{"formula": "Mn2N", "sg": "Pnnm", "case": "(001) biaxial strain, ε = +2%", "xc": "DFT (PBEsol)", "cell volume per atom [A^3/atom]": 9.5}
{"formula": "Sn4Ge2Se3Te3", "sg": "P2/m", "case": "at 1 GPa", "xc": "DFT (PBEsol)", "cell volume per atom [A^3/atom]": 26.4}
{"formula": "Sc2GeTe", "sg": "P6_3/mmc", "xc": "r2SCAN meta-GGA", "cell volume per atom [A^3/atom]": 23.5}
{"formula": "Sr2YScAu4Zn4", "sg": "C2/m", "xc": "PET-OMat-S (machine-learned potential)", "cell volume per atom [A^3/atom]": 22.7}
{"formula": "Ta11Mo", "sg": "Cmmm", "xc": "MACE-MPA-0 (machine-learned potential)", "cell volume per atom [A^3/atom]": 18.0}
{"formula": "C2CuN2Se2", "sg": "C2/m", "case": "2 GPa", "xc": "HSE06+D3(BJ)", "remark": "doubtful", "cell volume per atom [A^3/atom]": 16.4}
{"formula": "MgNiGaO4", "sg": "Imma", "case": "(100) biaxial strain, ε = +0.5%", "xc": "r2SCAN meta-GGA", "cell volume per atom [A^3/atom]": 9.9}
{"formula": "NbAgSi2", "sg": "P4/nmm", "xc": "r2SCAN meta-GGA", "cell volume per atom [A^3/atom]": 15.6}
{"formula": "In3GaAsSb3", "sg": "R3m", "case": "(10-10) biaxial strain, ε = +0.8%", "xc": "PET-OMat-S (machine-learned potential)", "cell volume per atom [A^3/atom]": 33.5}
{"formula": "Cr2Ir", "sg": "Fd-3m", "case": "(001) biaxial strain, ε = +1%", "xc": "r2SCAN meta-GGA", "cell volume per atom [A^3/atom]": 12.3}
{"formula": "Nb2MoSi2", "sg": "P4/mbm", "xc": "r2SCAN meta-GGA", "cell volume per atom [A^3/atom]": 15.3}
{"formula": "Ca3SiO", "sg": "Pnma", "case": "-0.5% biaxial strain in the (010) plane", "xc": "DFT (PBEsol)", "cell volume per atom [A^3/atom]": 20.2, "lab value": "unstrained Ca3SiO (Pnma): volume = 20.98 Å³/atom (diffraction)"}